At the DFT (PBEsol) level, HgZnSeTe (Pmn2₁) (uniaxial [100] strain of -0.5%) shows an average DOS within approximately ±0.2 eV of the Fermi level of 0.020 states/eV per atom, an energy difference ΔE with respect to the unstrained lattice of 0.126 meV per atom and a stress along the uniaxial loading direction (positive for tension) of -0.246 GPa.
At the HSE06+D3(BJ) level, C₂H₄O₂SSe (Pc) (P = 1.5 GPa) (remark: without LO-TO splitting) shows a highest-frequency Γ mode without LO–TO splitting of 3238 cm-1.
According to r2SCAN meta-GGA, Ta₈Sb (I4/mmm) has a volume per atom of 18.4 Å³/atom.
At the DFT (PBEsol) level, Ag2SbGaSe4 (Ama2) shows a lattice parameter a of 8.697 Å, a cell length b of 8.307 Å, a c lattice constant of 11.93 Å, a volumetric mass density of 5.572 g/cm³ and an average nearest-neighbour interatomic distance of 2.491 Å.
According to optB88-vdW, Ni2AgIn4 (R-3m) has a theoretical bandgap of 0.00 eV.
According to TM, Li2SiTe3 (Imm2) has an orientationally averaged effective hole mass (harmonic average) of 0.707 m_0.
Experiment gives unstrained Ti2P2O9 (P-1) a volume of 14.88 Å³/atom (diffraction). According to r2SCAN meta-GGA, Ti₂P₂O₉ (P2₁/c) (uniaxial [010] strain of -1.6%) has a volume per atom of 14.8 Å³/atom.
At the HSE12s level, Li₃AuS₂ (R32) shows a conduction-band effective mass of 0.63 m_0.